We ran PET-MAD-S 1.6 (machine-learned potential) on InGaAl3As5 in R3m (-0.75% biaxial strain in the (0001) plane) and found that its atomic volume is 23.7 Å³ per atom.

We ran Stillinger-Weber (force field) on Hg4Zn4S5Se3 in Cm (+1% uniaxial strain along [100]) and found that its atomic volume is 23.6 Å³ per atom.

When ordered CsCl₀.₅Br₀.₅ in C2/m (-0.8% equibiaxial strain in (001)) is calculated with PET-OMat-S (machine-learned potential), the atomic volume is 47.0 Å³ per atom.

When Hf₄Co₇Ge₆ in Im3̄m is calculated with PBEsol, the atomic volume is 13.6 Å³ per atom.

When HgSe (F-43m) is measured, the volume is 28.15 Å³/atom (diffraction). We ran PBE+D3(BJ) on wurtzite mercuric selenide and found that its atomic volume is 29.4 Å³ per atom.

As measured, unstrained MnSe (P63mc) has a volume of 24.70 Å³/atom (diffraction). When manganese(II) selenide in R3̄m (+1% equibiaxial strain in (0001)) is calculated with PBE, the atomic volume is 19.8 Å³ per atom.

When In3GaP4 in P-43m is calculated with LDA, the atomic volume is 23.4 Å³ per atom.

We ran MACE-MPA-0 (machine-learned potential) on tantalum phosphide in P6₃/mmc and found that its atomic volume is 15.3 Å³ per atom.

Experimentally, unstrained Al (Fm-3m) has a volume of 16.60 Å³/atom (diffraction). We ran PET-OMat-S (machine-learned potential) on hexagonal close-packed aluminum (-1% equibiaxial strain in (0001)) and found that its atomic volume is 16.4 Å³ per atom.

We ran PBE on Sc₂CaHfO₆ in R3 and found that its atomic volume is 12.7 Å³ per atom.

Experiment gives unstrained CuInSe2 (I-42d) a volume of 24.29 Å³/atom (diffraction). When copper indium diselenide in P3m1 (+1% equibiaxial strain in (0001)) is calculated with PBEsol, the atomic volume is 24.4 Å³ per atom.

We ran LDA on LaNi₂Ge₂ in I4/mmm (+1% axial strain in the [001] direction) and found that its atomic volume is 16.6 Å³ per atom.